Simulation summary

According to HSE06 hybrid DFT, Y3Ga2InN6 (C2/m) has a volume of 12.7 A^3/atom.
At the HSE03 level, Pb4SSeTe2 (P3m1) shows a volume of 39.1 A^3/atom.
According to DFT (PBEsol), WTeO6 (R-3) has a volume of 12.3 A^3/atom.
At the SevenNet-0 (machine-learned potential) level, Rb2YScSe2S2 (P2/m) shows a volume of 28.2 A^3/atom.
At the GFN1-xTB (tight binding) level, Ga4P3Sb (I-42m) shows a volume of 23.8 A^3/atom.
At the DFT-LDA level, K2CuCl (Cmcm) shows a volume of 29.3 A^3/atom.
According to HSE06 hybrid DFT, TaVSn2 (I4mm) (P = 3 GPa) has a volume of 20.1 A^3/atom.
According to HSE06 hybrid DFT, LiCaRuGa3 (R3m) has a volume of 17.6 A^3/atom.
According to MS2, Al2AsSb (P-4m2) has a volume of 26.0 A^3/atom.
At the SevenNet-0+D3(BJ) (machine-learned potential) level, Al2PAs (P3m1) (uniaxial strain ε = +1.5% along [0001]) shows a volume of 21.6 A^3/atom.
At the PBEsol+U level, Mg2TiO4 (C2/m) shows a volume of 11.9 A^3/atom.
At the r2SCAN meta-GGA level, ScB3N4 (Pm) shows a volume of 8.2 A^3/atom.
According to Stillinger-Weber (force field), CdZn3S3Te (P3m1) (P = 0.5 GPa) has a volume of 23.2 A^3/atom.
According to DFT (PBEsol), Be2HF3 (C2) has a volume of 11.9 A^3/atom.
According to SOGGA, Sr3CaAu2Sb2 (P-4m2) has a volume of 28.0 A^3/atom.
At the vdW-DF3-opt2 level, PtCoO2 (R-3m) (P = 10 GPa) shows a volume of 9.9 A^3/atom.
According to r2SCAN meta-GGA, Ca2PdCu (Fm-3m) has a volume of 21.8 A^3/atom.
According to DFT (PBEsol), W3Ru (Immm) has a volume of 15.2 A^3/atom.
According to DFT (PBEsol), Ag3AuTeSe (R3) (under biaxial strain of +1.6% in the (0001) plane) has a volume of 23.4 A^3/atom.
According to HISS+SOC, CsNa2BiF6 (R3) has a volume of 17.6 A^3/atom.
At the PET-MAD-S 1.6 (machine-learned potential) level, InGa3P2Sb2 (P-4m2) (-2% biaxial strain in the (001) plane) shows a volume of 25.3 A^3/atom.
According to DFT (PBEsol), monoclinic Cu2SiS3 (uniaxial strain ε = +3.6% along [001]) has a volume of 17.3 A^3/atom.
According to PET-OMat-S (machine-learned potential), Al3PSb2 (Imm2) has a volume of 26.7 A^3/atom.
Experimentally, CdO (Fm-3m) has a volume of 12.95 Å³/atom (diffraction). At the DFT (PBEsol) level, CdO (Cmc21) shows a volume of 16.3 A^3/atom.